Computed values

| Formula | Symmetry | Case | Theory | Calculated E_gap [eV] | measured |
|---|---|---|---|---|---|
| RuSbS | P21/c | - | WC | 0.93 | - |
| monoclinic Mg₃Al₂N₄ | C2/c | biaxially strained by -0.75% in the (010) plane | HSE06@PBE | 4.10 | - |
| matlockite PbFCl | - | - | GW (G₀W₀@PBE) | 5.23 | band gap = 5.2 eV (single crystal, reflection spectroscopy) |
| rhombohedral SrZnSeTe | R3m | - | DFT-PBE | 1.17 | - |
| Pb5SnO6 | - | sheet | HSE06@PBE | 3.13 | - |
| monoclinic Li₄LaNbN₄ | P2/m | - | HSE03 | 1.60 | - |
| trigonal InAl₅N₆ | P3m1 | - | DFT-PBEsol | 1.43 | - |
| hexagonal Hf₂NbMoN₄ | P6̄m2 | +1% biaxial (0001) strain at constant perpendicular cell length | DFT-PBEsol | 0.00 | - |
| monoclinic ordered Ba₀.₅Sr₀.₅TiO₃ | Cm | biaxially strained by +1.5% in the (001) plane | DFT-PBEsol | 2.10 | Ba0.5Sr0.5TiO3 (alloy, Pm-3m): optical gap = 3.2 eV (film, spin-coated at 8000 rpm on Si, annealed at 850 C, Tauc plot from reflectance) |
| triclinic Cu₂ScAlO₄ | P1̄ | at the lattice parameters of Cu₂InAlO₄ | mBJ | 1.95 | - |
| trigonal HfSSe | P3m1 | biaxially strained by +1% in the (0001) plane | B3PW91 | 1.94 | - |
| trigonal ordered Mo₀.₅W₀.₅S₀.₅Se₁.₅ | P3m1 | - | DFT-PBE | 0.74 | - |
| La2ScAlO6 | P4/mmm | - | hybrid DFT (HSE06) | 4.33 | - |
| monoclinic ordered In₀.₅GaAl₀.₅O₃ | Cm | biaxially strained by +1.5% in the (010) plane | HSE06@PBE | 3.41 | - |
| SnSi4C2Ge3 | Cm | -1% biaxial strain in the (001) plane | DFT (r2SCAN) | 0.00 | - |
| hexagonal InAlO₃ | P6₃/mmc | - | DFT-PBE | 2.39 | - |